CdAl2O4 (I41/amd), Tl substituting for Cd, 1 in 4 by SevenNet-0 (machine-learned potential) -> substitutional energy 1.81 eV
orthorhombic AlLuO8Ta2 (No. 71) by PW91 -> theoretical E_g 2.56 eV
hexagonal diamond Si (P63/mmc) by GGA-PBE -> theoretical minimum vertical band gap 0.982 eV [expt.: Si (Fd-3m): smallest direct gap 3.4 eV (298 K, at Γ)]
trigonal CHfN2Ti2 (No. 164), V_C^0, 24-atom cell, from the pure elements by r²SCAN -> ΔE_f 1.77 eV
ilmenite-type LiO3Ta (No. 148), (0001) surface, 9.7 Å film by GGA-PBE -> average distance from each atom to its closest neighbor 1.946 Å, slab thickness between the outermost nuclei 7.855 Å, minimum interatomic distance 1.914 Å
monoclinic N3PW2 (No. 8) by PET-OMat-S (machine-learned potential) -> bulk modulus 283 GPa
tetragonal ordered Mg0.5Zn0.5Te (No. 115), As_Te, 1 in 16 by r²SCAN -> theoretical largest gap near E_F 2.000 eV, theoretical energy separation between the highest filled and lowest empty states 0.000 eV
monoclinic AsSSe2Tl3 (No. 8) by r²SCAN -> length of lattice vector a 7.537 Å, unit-cell parameter b 9.884 Å, c-axis length 6.245 Å, density 7.091 g/cm³, average distance from each atom to its closest neighbor 2.648 Å, interaxial angle β in the conventional cell 117.9 deg
cubic Se3Te (No. 229) by r²SCAN -> theoretical E_g 0.00 eV
orthorhombic ordered BaZr0.5Ti0.5O3 (No. 25), Zr_Ti^0, 40-atom cell, from the pure elements by GGA-PBEsol -> ΔE_f -0.75 eV
antifluorite Na2S (No. 225), (111) surface, 7.5 Å film by MACE-MPA-0 (machine-learned potential) -> γ_surf 0.31 J/m2
trigonal ordered Hg0.5Mg0.5Se (No. 156), Au_Mg, 1 in 9 by HSE06 -> theoretical largest gap near E_F 0.677 eV, theoretical energy separation between the highest filled and lowest empty states 0.146 eV, largest local magnetic moment (spin contribution) 0.129 μ_B
TiMoS4 (Cm) by LDA -> lowest Γ-point phonon frequency excluding acoustic modes (imaginary reported as negative) 146.0 cm⁻¹
orthorhombic ordered Hf0.25Zr0.75O2 (No. 38), N_O (site 2 of 6), 12.5% N by SCAN -> total magnetization of the cell 1 μ_B, largest local magnetic moment (spin contribution) 0.559 μ_B
tetragonal As2CaCo2 (No. 139), (101) surface, 3.7 Å film by GGA-PBE -> electronic density of states near the Fermi level (within about 0.2 eV) 0.751 states/eV per atom, largest local magnetic moment (spin contribution) 0.000 μ_B
CY2 electride (No. 166) by GGA-PBE -> electronic density of states near the Fermi level (within about 0.2 eV) 0.913 states/eV per atom, average electron speed at the Fermi level 2.180 10⁵ m/s
WMoSe4 (Pmma), I substituting for Se (next to 2 Mo and 1 W), 1 in 16 by rev-vdW-DF2 (remark: doubtful: it includes the strain energy of another functional's geometry) -> substitutional energy 1.65 eV
Si3CGe2 (I-4m2) by rev-vdW-DF2 (remark: doubtful: it includes the strain energy of another functional's geometry) -> formation energy from the elements 0.30 eV/atom
hexagonal HfS2Te2W (No. 187), Te_S^0, 24-atom cell, from the pure elements by GGA-PBE (remark: doubtful: it includes the strain energy of another functional's geometry) -> ΔE_f 1.44 eV
trigonal Pt3S6Se2Sn (No. 156), I_Se (site 2 of 2), 1 in 6 by PET-OMat-S+D3(BJ) (machine-learned potential) -> substitutional energy 0.59 eV
monoclinic ordered Mg0.25Cd0.5Zn0.25O (No. 6), As_O (next to 1 Cd, 1 Mg and 2 Zn), 6.25% As by HSE06 -> theoretical energy separation between the highest filled and lowest empty states 1.113 eV, total magnetization of the cell 1 μ_B, largest local magnetic moment (spin contribution) 0.344 μ_B
MgZnO2 (Pmc21), (010) surface, 5.7 Å film by GGA-PBE -> valence band maximum below the vacuum level 6.34 eV
antifluorite Cl6K2Sn by PET-MAD-S 1.6 (machine-learned potential) -> cell volume per atom 27.8 Å³/atom [expt.: volume 27.45 Å³/atom (diffraction)]
monoclinic CoCu (No. 12), (100) surface, 10.1 Å film by vdW-DF-cx -> electronic density of states near the Fermi level (within about 0.2 eV) 0.959 states/eV per atom, spin polarization near the Fermi level -63.79 %, largest local magnetic moment (spin contribution) 1.651 μ_B